Computed values

La2SnSe4 (C2/m), fixed Y2SnSe4 cell; DFT (PBEsol) (remark: doubtful); mean high-frequency relative permittivity: 10.97; static refractive index n(0) averaged over directions: 3.312
Zn2AsN3 (Cmc21); DFT (PBEsol); mean high-frequency relative permittivity: 6.409; static refractive index n(0) averaged over directions: 2.531
Ca2MgPAs (Cmc21); r2SCAN+D4; mean high-frequency relative permittivity: 7.419; static refractive index n(0) averaged over directions: 2.724
Li2TlBiO4 (I-42m); DFT (LDA); mean high-frequency relative permittivity: 7.171; static refractive index n(0) averaged over directions: 2.678; linear birefringence (e-ray index minus o-ray index): -0.249
YNbO4 (yttrium niobate) (P2/c); r2SCAN+D3(BJ); mean high-frequency relative permittivity: 4.562; static refractive index n(0) averaged over directions: 2.136
rutile GeO2 (P42/mnm); r2SCAN+D3(BJ); mean high-frequency relative permittivity: 4.014; static refractive index n(0) averaged over directions: 2.003; linear birefringence (e-ray index minus o-ray index): 0.080 [lab value: electronic permittivity 4.1 (in the basal plane), refractive index 2.05 (tetragonal, rutile); GeO2 (hexagonal, P3121): size of the birefringence 0.04]
Sr2Ca4TeSe4S (C2); DFT (r2SCAN); mean high-frequency relative permittivity: 5.037; static refractive index n(0) averaged over directions: 2.244
SrMgZn2F8 (Cmmm); DFT (PBEsol); mean high-frequency relative permittivity: 2.328; static refractive index n(0) averaged over directions: 1.526
BaO2 (Cmcm); DFT (PBEsol); mean high-frequency relative permittivity: 3.173; static refractive index n(0) averaged over directions: 1.781 [lab value: BaO2 (I4/mmm): refractive index 1.775 (at 589 nm, middle principal value)]
Ba2SrH3O3Br3 (R3), +1% [11-20] uniaxial strain; r2SCAN+D3(BJ); mean high-frequency relative permittivity: 3.026; static refractive index n(0) averaged over directions: 1.740
CaGa2SiP4 (I-42m); r2SCAN+D4 (remark: doubtful); mean high-frequency relative permittivity: 9.422; static refractive index n(0) averaged over directions: 3.070
BeZnTe2 (Pmn21); DFT (r2SCAN); mean high-frequency relative permittivity: 7.368; static refractive index n(0) averaged over directions: 2.715
cubic perovskite CsYbCl3 (Pm-3m), +1.6% [110] uniaxial strain; DFT (r2SCAN) (remark: doubtful); mean high-frequency relative permittivity: 3.094; static refractive index n(0) averaged over directions: 1.759
SrClBr (R-3m), +1% (11-20) biaxial strain; r2SCAN+D3(BJ)-ATM; mean high-frequency relative permittivity: 2.917; static refractive index n(0) averaged over directions: 1.708
LiAgSe (Cmme); DFT (PBEsol); mean high-frequency relative permittivity: 6.262; static refractive index n(0) averaged over directions: 2.502
KICl2 (potassium dichloroiodate) (P63/mmc); DFT (LDA); mean high-frequency relative permittivity: 2.751; static refractive index n(0) averaged over directions: 1.659; linear birefringence (e-ray index minus o-ray index): 0.511